Computed values

Within r2SCAN+rVV10, Ge<sub>7</sub>F<sub>16</sub> (space group #9) is found to have an average volume per atom of 14 Å³/atom.
Within r2SCAN+rVV10, NbRb<sub>2</sub>SBr<sub>5</sub> (space group #107) is found to have an average volume per atom of 31 Å³/atom.
Within DFT-r2SCAN, RhInGa3 (space group P1) is found to have an average volume per atom of 19 Å³/atom.
Within DFT-r2SCAN, AgYbCaSi<sub>3</sub> (space group #69) is found to have an average volume per atom of 21 Å³/atom.
PtRh<sub>4</sub> (space group #71) was studied in DFT-r2SCAN, where its average volume per atom equals 14 Å³/atom.
LaBa<sub>2</sub>F<sub>7</sub> (space group #14) was studied in DFT-r2SCAN, where its average volume per atom equals 16 Å³/atom.
HfSe<sub>2</sub>Cl<sub>12</sub> (space group #43) was studied in r2SCAN+rVV10, where its average volume per atom equals 26 Å³/atom. When it is measured, the volume is 27.13 Å³/atom (diffraction).
Within DFT-r2SCAN, Sc2CuAl (space group P4/mmm) is found to have an average volume per atom of 18 Å³/atom.
HfRb<sub>2</sub>TeS<sub>2</sub> (space group #63) was studied in r2SCAN+rVV10, where its average volume per atom equals 32 Å³/atom.
Within r2SCAN+U+rVV10, NiMg<sub>2</sub>I<sub>6</sub> (space group #162) is found to have an average volume per atom of 33 Å³/atom.
Within DFT-r2SCAN, HfTi3Mn2 (space group P4/mmm) is found to have an average volume per atom of 16 Å³/atom.
Within DFT-r2SCAN, InCu<sub>6</sub>Sr<sub>12</sub> (space group #204) is found to have an average volume per atom of 35 Å³/atom.
Within r2SCAN+rVV10, Y<sub>4</sub>CBrCl<sub>4</sub> (space group #12) is found to have an average volume per atom of 24 Å³/atom.
Within r2SCAN+rVV10, C26H26Cu2N8O8 (space group P-1) is found to have an average volume per atom of 10 Å³/atom.
Within DFT-r2SCAN, AlAu<sub>6</sub>Cu<sub>2</sub> (space group #12) is found to have an average volume per atom of 16 Å³/atom.
PdP2 (space group Pa-3) was studied in DFT-r2SCAN, where its average volume per atom equals 16 Å³/atom.
PtMgBa<sub>2</sub> (space group #156) was studied in r2SCAN+rVV10, where its average volume per atom equals 41 Å³/atom.
Y<sub>2</sub>La<sub>7</sub> (space group #189) was studied in DFT-r2SCAN, where its average volume per atom equals 37 Å³/atom.
C16H17F3N2O2 (space group P-1) was studied in r2SCAN+rVV10, where its average volume per atom equals 9 Å³/atom.
Within r2SCAN+rVV10, C<sub>8</sub>H<sub>21</sub>Cl<sub>2</sub>NOPdS<sub>2</sub> (space group #2) is found to have an average volume per atom of 10 Å³/atom.
Zn<sub>6</sub>Pd<sub>6</sub>Y (space group #71) was studied in DFT-r2SCAN, where its average volume per atom equals 15 Å³/atom.
C<sub>4</sub>H<sub>4</sub>AgF<sub>4</sub>N<sub>2</sub>NbO (space group #64) was studied in r2SCAN+rVV10, where its average volume per atom equals 12 Å³/atom. In the lab, it shows a volume of 12.34 Å³/atom (296 K, diffraction).
Within r2SCAN+rVV10, AlAgFr<sub>2</sub>Cl<sub>6</sub> (space group #225) is found to have an average volume per atom of 27 Å³/atom.
Within DFT-r2SCAN, GaIn<sub>2</sub>Y<sub>8</sub> (space group #12) is found to have an average volume per atom of 29 Å³/atom.
VCaP<sub>4</sub>O<sub>12</sub> (space group #15) was studied in r2SCAN+U, where its average volume per atom equals 13 Å³/atom.
Within DFT-r2SCAN, Ga<sub>3</sub>ZnY (space group #107) is found to have an average volume per atom of 18 Å³/atom.
GaSrGe (space group #194) was studied in DFT-r2SCAN, where its average volume per atom equals 25 Å³/atom.
PaSc<sub>3</sub>Na<sub>3</sub>Se<sub>8</sub> (space group #166) was studied in r2SCAN+rVV10, where its average volume per atom equals 25 Å³/atom.
Within DFT-r2SCAN, CuPd<sub>8</sub>Fe<sub>2</sub> (space group #12) is found to have an average volume per atom of 14 Å³/atom.
Within DFT-r2SCAN, Y3PdZn2 (space group P-3m1) is found to have an average volume per atom of 22 Å³/atom.
Within DFT-r2SCAN, Pt<sub>3</sub>IrCa<sub>2</sub>Si<sub>4</sub> (space group #115) is found to have an average volume per atom of 17 Å³/atom.
La2RhPd3Al4 (space group P-4m2) was studied in DFT-r2SCAN, where its average volume per atom equals 19 Å³/atom.